As measured, Hf3N4 (I-43d) has a = 6.702 Å (powder). According to B3LYP, cubic Hf3N4 (I-43d) has a lattice constant a of 6.791 Å.
At the DFT (PBE) level, Na7Co2O6 (C2/c) shows a local spin moment on Co of 2.36 μB and a local spin moment on O of 0.26 μB.
At the HSE06 with spin-orbit coupling level, Cs2Hg3I8 (Cm) (on the r2SCAN+rVV10 structure) shows a calculated E_gap of 2.3 eV.
In the lab, Tl2TeBr6 (P4/mnc) shows a volume of 33.10 Å³/atom (diffraction). At the DFT (PBEsol) level, Tl2TeBr6 (P4/mnc, No. 128) shows a V/N of 32 Å³/atom.
In experiments on CuB2O4 (I-42d), the optical gap is 3.8 eV (onset of charge-transfer absorption; weaker crystal-field absorption at 1.35-2.5 eV). At the r2SCANh level, CuB2O4 (copper metaborate) (I-42d, No. 122) shows a calculated E_gap of 3.0 eV.
In the lab, HfV2 (Fd-3m) shows a Debye temperature of 187 K (Laves phase, calorimetric). At the DFT (PBEsol) level, C15 HfV2 (Fd-3m, No. 227) shows a vL of 4.02 km/s, a S-wave velocity VS of 0.572 km/s and a TD of 77.1 K.
In the lab, ZrO2 (phase not stated) shows a formation enthalpy of -260 kcal/mol. According to DFT (PBE), ZrO2 (zirconia) (P4_2/nmc, No. 137) has a formation enthalpy of -3.4 eV/atom.
According to revPBE+D3, KNb3O8 (potassium triniobate) (Cmcm, No. 63) has a formation enthalpy of -2.5 eV/atom.
In the lab, NiF2 (P42/mnm) shows a cohesive energy of 4.26 eV per atom (heats of formation). At the r2SCAN+rVV10 level, rutile NiF2 (P42/mnm) shows an E_coh of 4.50 eV/atom.
Experimentally, LaCu2 (P6/mmm) has a volume of 20.76 Å³/atom (diffraction). At the PET-OMATPES (a learned potential that was trained on r2SCAN), at its own relaxed structure and not DFT's level, LaCu2 (P6/mmm, No. 191) shows a V/N of 21 Å³/atom.
Experimentally, Co2TiGa (Fm-3m) has a saturation moment per atom of 0.2 μB (L2_1). At the optB88-vdW level, Heusler Co2TiGa shows a magnetic moment of 0.2 μB per atom.
As measured, Ba3Zr2S7 (P42/mnm) has a band gap of 1.28 eV (single crystal, 295 K, photoluminescence peak). At the vdW-DF2 level, Ba3Zr2S7 (P42/mnm) shows a calculated direct band gap of 1.08 eV.
At the MS2 level, CsCuS6 (P-1) shows a lattice constant a of 7.349 Å, a b of 10.968 Å, a c of 11.235 Å, an interaxial angle alpha of 74.71 deg, a crystallographic angle β of 84.56 deg and a lattice angle γ of 78.03 deg.
Measurements on CuCrO2 (R-3m) find a highest zone-centre phonon of 703 cm⁻¹ (3-layer polytype, powder, Raman). At the r2SCAN+U level, mcconnellite (cuprous chromite) (remark: without LO-TO splitting) shows a highest optical phonon frequency at Γ of 703 cm-1.
Experimentally, HfB2O5 (P21/c) has a bulk modulus of 223 GPa (single crystal, synchrotron single-crystal X-ray diffraction in a diamond anvil cell). At the LAK level, beta-HfB2O5 shows a K0 of 240 GPa.
When CsPbBr3 (Pnma) is measured, the bulk modulus is 17.5 GPa (orthorhombic perovskite, 300 K, high-pressure synchrotron powder XRD). According to vdW-DF3-opt2, Reuss's bound, as under hydrostatic pressure, orthorhombic CsPbBr3 (Pnma) (remark: it relaxed far from the starting structure) has a K0 of 16 GPa.
As measured, CrB (Cmcm) has a = 2.978, b = 7.87, c = 2.935 Å (on the paper's own axes). According to DFT (PBEsol), orthorhombic chromium monoboride has a lattice constant a of 2.893 Å, a b of 7.773 Å and a c of 2.894 Å.
Measurements on Co2FeGe (Fm-3m) find a = 5.738 Å. At the r2SCAN meta-GGA level, full-Heusler Co2FeGe shows a lattice constant a of 5.711 Å.
Measurements on GaNb4S8 (F-43m) find a volume of 19.15 Å³/atom (50 K, diffraction). According to HSE06+D3, GaNb4S8 (F-43m, No. 216) has a V/N of 18 Å³/atom.
In experiments on V (Im-3m), the C44 is 43.76 GPa (single crystal, 300 K, adiabatic). At the revPBE level, bcc vanadium shows a second-order elastic constant C33 of 257 GPa, a second-order elastic constant C44 of 25.0 GPa and a second-order elastic constant C66 of 25.0 GPa.
When Mg2Sn (Fm-3m) is measured, a = 6.777 Å (fluorite type (C1)). At the HSE06+D3 level, antifluorite Mg2Sn (Fm-3m) shows a lattice constant a of 6.640 Å.
Experiment gives WTe2 (Pmn21) a formation enthalpy of -38 kJ/mol (single crystal, 298.15 K, fluorine combustion calorimetry). According to DFT (PBE), Td-tungsten ditelluride has a formation enthalpy of -0.1 eV/atom.
According to revPBE, Na2Ti2As2O (I4/mmm) has a local spin moment on Ti of 0.35 μB.
In the lab, Gd3Ga5O12 (Ia-3d) shows a shear modulus of 88.3 GPa (garnet, 298 K, Hill average of single-crystal stiffnesses), a Young's modulus of 225 GPa (single crystal, undoped), a Poisson's ratio of 0.282 (garnet, single crystal, 293 K, Hill average of single-crystal constants, adiabatic, ultrasonic pulse), a C11 of 285.9 GPa (garnet, single crystal, 293 K, sample labelled [110]) and a C12 of 116 GPa (garnet). According to optB86b-vdW, Gd3Ga5O12 (gadolinium gallium garnet) (Ia-3d, No. 230) has a G (polycrystalline average) of 79.4 GPa, an isotropic Young's modulus of 205 GPa, an isotropic Poisson's ratio of 0.290, a second-order elastic constant C11 of 263 GPa, a second-order elastic constant C12 of 112 GPa and a second-order elastic constant C13 of 112 GPa.